With r2SCAN meta-GGA, we obtain for NaLaIrH6 (space group No. 216) a cell volume per atom of 11.1 Å^3/atom.
Calculations on RbScO2 (space group No. 194) with HSE06 hybrid DFT yield a cell volume per atom of 14.6 Å^3/atom. Measurements on RbScO2 (P63/mmc) find a volume of 14.63 Å³/atom (diffraction).
With r2SCAN+rVV10, we obtain for CsSrBrCl2 (space group No. 140) a cell volume per atom of 35.9 Å^3/atom.
Calculations on YbSiF6 (space group No. 166) with r2SCAN meta-GGA yield a cell volume per atom of 11.0 Å^3/atom.
Calculations on AgHgGaSe3 (space group C2) with r2SCAN+rVV10 yield a cell volume per atom of 25.6 Å^3/atom.
Calculations on BaIBr2 (space group No. 12) with r2SCAN+rVV10 yield a cell volume per atom of 41.1 Å^3/atom.
Calculations on K2Ca4USi4O16 (space group No. 2) with r2SCAN meta-GGA yield a cell volume per atom of 14.5 Å^3/atom. Experiment gives it a volume of 14.45 Å³/atom (296 K, diffraction).
With r2SCAN+U, we obtain for Li9Cr2F15 (space group No. 147) a cell volume per atom of 9.4 Å^3/atom.
With r2SCAN meta-GGA, we obtain for ZrBrCl (space group No. 12) a cell volume per atom of 25.4 Å^3/atom.
Calculations on Na6(CN2)2ClF (space group P-3m1) with HSE06 hybrid DFT yield a cell volume per atom of 15.2 Å^3/atom.
With r2SCAN meta-GGA, we obtain for Tl3SbS3 (space group No. 160) a cell volume per atom of 29.0 Å^3/atom.
Calculations on RhSbAs (space group No. 14) with r2SCAN meta-GGA yield a cell volume per atom of 19.8 Å^3/atom.